Computed values

hexagonal indium gallium nitride InGa2N3 [P61, #169] was studied in r²SCAN, where its E_f equals -0.4 eV atom⁻¹.

Within r²SCAN, A15 triniobium aluminide is found to have an E_f of -0.2 eV atom⁻¹. Measurements on it find a formation enthalpy of -77 kJ/mol (powder, 298 K, Knudsen effusion vapour pressure).